How well do first-principles methods describe BaVOF4 (Fdd2)?

Volume: lab: 14.40 Å³/atom (diffraction) | calculated: PBE+U 15.1 Å³/atom; r2SCAN+U 14.3 Å³/atom